First-principles data

We ran rev-vdW-DF2, under hydrostatic pressure on chalcopyrite CuGaS2 and found that its incompressibility is 79 GPa. Experiment gives it a bulk modulus of 97 GPa.

When orthorhombic strontium bismuth oxide (Sr2Bi2O5) (Pnma) is calculated with BLYP, the average volume per atom is 21 A^3/atom.

We ran B3LYP on cubic Laves phase SmRh2 and found that its formation enthalpy is -0.9 eV/atom. As measured, SmRh2 (Fd-3m) has a formation enthalpy of -196.5 kJ/mol (direct synthesis calorimetry at 1273 K).

When orthorhombic Ba2InSbSe5 (Cmc21) is calculated with r2SCAN+rVV10, the unit-cell parameter a is 4.304 angstrom, the b lattice parameter is 19.022 angstrom and the unit-cell parameter c is 13.157 angstrom. In experiments on it, a = 4.305, b = 18.968, c = 13.034 Å (153 K, diffraction, on the paper's own axes).

When tausonite (SrTiO3) is calculated with PBE0, the incompressibility is 195 GPa. In the lab, it shows a bulk modulus of 174 GPa (perovskite, isotropic aggregate).

When monoclinic La2Ti2O7 is calculated with rev-vdW-DF2, the formation enthalpy is -3.5 eV/atom.

When hexagonal Fe2(SeO3)3 (P63/m) is calculated with r2SCAN0 (remark: in its own antiferromagnetic order), the net magnetic moment μ is 0.0 μ_B/atom.

When α-MnAs is calculated with vdW-DF2, the Mn spin moment is 3.31 μB and the As spin moment is 0.14 μB. Experiment gives MnAs (P63/mmc) an ordered moment of 2.7 μB (NiAs type, powder, for Mn, 293 K, magnetic form factor extrapolated to zero scattering vector, neutron diffraction) and an ordered moment of 0.23 μB (NiAs type, for As, induced, antiparallel to Mn moment, neutron diffraction).

When Heusler Ni2VSn (Fm-3m) is calculated with PBE0, the V spin moment is 2.04 μB.

When triclinic lithium strontium aluminum nitride (LiSrAl3N4) (P-1) (structure from r2SCAN relaxation) is calculated with G0W0@r2SCAN, the computed minimum direct band gap is 5.11 eV.

We ran r²SCAN on chalcopyrite CdSiAs2 (I-42d) (remark: of the electrons alone, at long wavelengths) and found that its refractive index is 3.37 and its n_max − n_min is 0.00697.

We ran RPBE on monoclinic sodium titanium oxide (Na2Ti6O13) (C2/m) and found that its unit-cell parameter a is 15.463 angstrom, its b lattice parameter is 3.777 angstrom, its unit-cell parameter c is 9.373 angstrom and its β is 99.70 degrees.

We ran an optimally tuned hybrid with spin-orbit coupling on SrHfO3 (Pnma) (on the r2SCAN structure) and found that its computed Eg is 6.6 eV. In the lab, SrHfO3 (Pnma) shows a band gap of 6.1 eV (film, spectroscopic ellipsometry).

When orthorhombic Sr(OH)2 (Pnma) is calculated with r2SCAN+rVV10, the unit-cell parameter a is 9.751 angstrom, the b lattice parameter is 3.887 angstrom and the unit-cell parameter c is 6.011 angstrom.

When NaIn(TeO3)2 (Pbca) is calculated with r2SCAN+rVV10, corrected for spin-orbit coupling, the formation enthalpy is -1.5 eV/atom.

When tetragonal CsPb2Br5 (I4/mcm) is calculated with r2SCAN+D3, Reuss's bound, as under hydrostatic pressure, the incompressibility is 16 GPa. In experiments on it, the bulk modulus is 11.5 GPa (tetragonal layered, high-pressure diffraction).